* WSeTe (P-3m1), -1% biaxial strain in the (0001) plane: DFT-LDA calculated energy gap 0.60 eV
* CuPtTe₂ (P4/mmm): DFT (PBEsol) E_f -0.04 eV per atom
* bismuth chloride (BiCl₃), two-dimensional crystal: HSE06@PBE conduction band minimum below the vacuum level 3.99 eV
* Al3SbAs2 (P3m1): DFT (PBEsol) m_h* (harmonic average over directions) 0.223 m0, G_VRH 34.86 GPa, E_Hill 88.55 GPa, elastic stiffness constant C11 116.5 GPa, elastic stiffness constant C12 40.25 GPa
* Pb2Rh (I4/mcm): PET-MAD-S 1.6 (machine-learned potential) V/N 22.3 Å^3/atom [measured: volume = 21.64 Å³/atom (diffraction)]
* BeCd₃S₂Se₂ (Cmm2): DFT (PBEsol) G_VRH 22.34 GPa, E_Hill 59.94 GPa, ν (Hill average) 0.341, aggregate compressional wave velocity V_P 4.275 km/s, transverse wave speed c_T in a polycrystalline solid 2.098 km/s
* alumina (Al₂O₃) (Pnnm): DFT (PBE) V/N 13.8 Å^3/atom [measured: Al2O3 (R-3c): volume = 8.47 Å³/atom (diffraction)]
* magnesium germanium nitride (MgGeN₂) (P3m1): PET-OMAD-S (machine-learned potential) lowest zone-center optical phonon frequency (negative if imaginary) 118.2 1/cm
* titanium dioxide (TiO₂) (P6₄22), (0001) plane strained biaxially by -3%, remaining dimensions unchanged: DFT-LDA m_h* (harmonic average over directions) 1.875 m0, energy difference ΔE with respect to the unstrained lattice 17.24 meV per atom, ⟨σ_∥⟩ (tension positive) -4.935 GPa [measured: unstrained TiO2 (anatase, I41/amd): hole mass = 0.8 m_e (298 K)]
* CuIO₃ (P6₃): MACE-MPA-0 (machine-learned potential) (remark: doubtful: it relaxed to a cell whose proportions differ from the given one's by over 8%) G_VRH 8.61 GPa, E_Hill 23.32 GPa, elastic stiffness constant C11 48.87 GPa, elastic stiffness constant C12 31.61 GPa, elastic stiffness constant C13 19.68 GPa, elastic stiffness constant C33 24.97 GPa
* AlH₄Tl (I4̄m2): DFT (PBE) mass per unit volume 4.236 g/cm³, average nearest-neighbour interatomic distance 1.834 angstrom, lattice parameter a 6.795 angstrom, c-axis length 3.997 angstrom, mean Tl-site bond distance (CN = 8) 2.844 angstrom
* HLiNbO₁₀P₃ (C2): MACE-MPA-0 (machine-learned potential) lowest zone-center optical phonon frequency (negative if imaginary) -248.2 1/cm
* Al₂BiLaO₆ (P4₂/mcm): DFT (PBEsol) V/N 10.7 Å^3/atom
* BaO₆SnSrTi (Pmmm), at 7.5 GPa: DFT (PBE) maximum first-shell bond length around oxygen 2.052 angstrom, volumetric change -4.369 %
* As₄CdMg₄Zn (Pm), biaxial ε_∥ = -1.5%, (100) plane: HSE06@PBE calculated minimum direct band gap 1.039 eV
* aluminum antimonide (AlSb) (F4̄3m): PBE0@PBE calculated energy gap 2.37 eV [measured: band gap = 1.65 eV (zincblende)]